Calculated properties

1. SrAl₂C₂ (P3̄m1, #164), +0.8% (0001) biaxial strain: PBEsol computed band gap 0.39 eV
2. MgCdSSe (P3m1): GW (G₀W₀@r²SCAN) computed band gap 2.53 eV
3. InHfZn (I4mm, #107): HSE06 computed band gap 0.00 eV
4. CuGaSe2 (P3m1): OFR2 computed band gap 0.00 eV [measured: CuGaSe2 (chalcopyrite, I-42d): band gap = 1.67 eV]
5. 2H-Ag, (112̄0) in-plane biaxial strain of +2%, no out-of-plane cell relaxation: TPSS computed band gap 0.00 eV [measured: unstrained Ag (Fm-3m): band gap = 0 eV (a metal, no gap)]
6. CdSnSiO₅ (C2/c, #15), under uniaxial strain of -0.8% in the [001] direction: HSEsol computed band gap 4.09 eV
7. NaMg₂InSeS₃ (Cm, #8): r2SCAN computed band gap 2.96 eV
8. RhNi₂Zn₃ (P4/mmm, #123): TM computed band gap 0.00 eV